compound	space group	method	remark	result	lab value
orthorhombic ScVB4 (scandium vanadium boride)	Pmmm	r2SCAN	-	largest atomic moment 0.82 μB; magnetisation 0.00 T; size of the spin polarisation at Fermi level 0.0 %; lead of parallel spins over the best other order -29 meV per magnetic atom	-
HfVGe	I4/mmm	r2SCAN	-	largest atomic moment 1.13 μB; magnetisation 0.00 T; size of the spin polarisation at Fermi level 0.0 %; lead of parallel spins over the best other order -33 meV per magnetic atom	-
rhombohedral CrSr2SbO6	R-3	r2SCAN	the magnetic order is undecided	largest atomic moment 2.41 μB; magnetisation 0.00 T; lead of parallel spins over the best other order -0.4 meV per magnetic atom	CrSr2SbO6 (P-1): ordered moment = 2.368 μB (for Cr, 2 K, neutron powder diffraction)
defect pyrochlore W2CsO6	-	r2SCAN	-	largest atomic moment 0.23 μB; magnetisation 0.08 T; size of the spin polarisation at Fermi level 100 %	-